Calculated properties

Formula; Space group; experiment; Functional; Bulk modulus B [GPa]
CdIn4P4S; R3m; -; GGA-PBEsol; 65
ScAlIr2; P4/mmm; -; PET-OMAD-S (machine-learned potential); 200
Ta-W-Nb compound Ta3W2Nb; P4/mmm; -; GGA-PBEsol; 232
Hf-Ag-In compound Hf2AgIn; P4/mmm; -; GGA-PBEsol; 118
Ag3BiSe4; P-43m; -; SevenNet-l3i5 (machine-learned potential); 39
SZO (SrZrO3); Imma; SrZrO3 (Pnma): bulk modulus 157 GPa (powder, quoted from McKnight et al. and Knight and Bull); GGA-PBEsol; 159
cesium iodide (CsI); P6_3/mmc; CsI (Pm-3m): bulk modulus 12.4 GPa (single crystal, 295 K, from single-crystal elastic constants); GGA-PBEsol; 8
TaS; P-6m2; -; r²SCAN; 209